Computed values

Q: What does r²SCAN give for tetragonal ordered Hf₀.₈Zr₀.₂ [No. 87] (constrained to the Sc₄Zr lattice)?
A: The bulk resistivity at room temperature is 68 μΩ·cm.

Task: estimate the GGA-PBEsol result for fluorite-type LaH2 [Fm-3m].
Answer: bulk resistivity at room temperature 16 μΩ·cm
When it is measured, the resistivity is 30 μΩ cm (295 K).

Q: What does r²SCAN give for YCuAl [P-62m]?
A: The bulk resistivity at room temperature is 26 μΩ·cm.

Q: What does r²SCAN give for hexagonal Ti₄ZnInN₂ [No. 187]?
A: The bulk resistivity at room temperature is 80 μΩ·cm.

Task: estimate the r²SCAN result for cubic MgRuPtAl [No. 216].
Answer: bulk resistivity at room temperature 3 μΩ·cm

Q: What does r²SCAN give for hexagonal ZrRh₂ [No. 194] (constrained to the NbRh₂ lattice)?
A: The bulk resistivity at room temperature is 22 μΩ·cm.

Task: estimate the r²SCAN result for hexagonal YAlSi [No. 187] (remark: doubtful).
Answer: bulk resistivity at room temperature 29 μΩ·cm

Task: estimate the r²SCAN result for trigonal Hf₂Zr₂CN₃ [No. 156].
Answer: bulk resistivity at room temperature 25 μΩ·cm

Task: estimate the GGA-PBEsol result for trigonal ZrNiZnAl [No. 164] (constrained to the ZrNiAuAl lattice).
Answer: bulk resistivity at room temperature 80 μΩ·cm

Task: estimate the GGA-PBEsol result for hexagonal Ti₃InN₂ [No. 194].
Answer: bulk resistivity at room temperature 64 μΩ·cm

Task: estimate the r²SCAN result for NiAl7 [C2/m].
Answer: bulk resistivity at room temperature 9 μΩ·cm

Q: What does r²SCAN give for rhombohedral Hf₂GaN [No. 160] (at 2.5 gigapascals)?
A: The bulk resistivity at room temperature is 23 μΩ·cm.

Task: estimate the GGA-PBEsol result for orthorhombic Y₂AgGe [No. 38] (constrained to the Y₂AgSi lattice).
Answer: bulk resistivity at room temperature 50 μΩ·cm

Q: What does r²SCAN give for AgLaPtAu [R3m]?
A: The bulk resistivity at room temperature is 21 μΩ·cm.

Q: What does GGA-PBEsol give for orthorhombic TiTa₂C₂ [No. 71]?
A: The bulk resistivity at room temperature is 22 μΩ·cm.

Q: What does r²SCAN give for trigonal Ni₃Ga₂Zn [No. 164]?
A: The bulk resistivity at room temperature is 10 μΩ·cm.

Q: What does GGA-PBEsol give for hexagonal Mg₃Au₂Ag₃ [No. 189]?
A: The bulk resistivity at room temperature is 7 μΩ·cm.

Task: estimate the r²SCAN result for tetragonal TiVNi [No. 107] (constrained to the TiNbNi lattice).
Answer: bulk resistivity at room temperature 70 μΩ·cm

Q: What does r²SCAN give for TaZrCN [P63mc] (on the lattice of TaNbCN)?
A: The bulk resistivity at room temperature is 25 μΩ·cm.

Task: estimate the GGA-PBEsol result for WNb2Mo3 [Amm2].
Answer: bulk resistivity at room temperature 4 μΩ·cm

Q: What does GGA-PBEsol give for hexagonal IrB (iridium monoboride) [No. 194]?
A: The bulk resistivity at room temperature is 7 μΩ·cm.

Q: What does GGA-PBEsol give for rhombohedral LaCu₃ [No. 166]?
A: The bulk resistivity at room temperature is 27 μΩ·cm.

Q: What does r²SCAN give for orthorhombic Ru₂PtNi [No. 65] (ε_biax = +2.4% in the (100) plane)?
A: The bulk resistivity at room temperature is 17 μΩ·cm.

Q: What does GGA-PBEsol give for orthorhombic Mg₂Pd₂Al [No. 71]?
A: The bulk resistivity at room temperature is 9 μΩ·cm.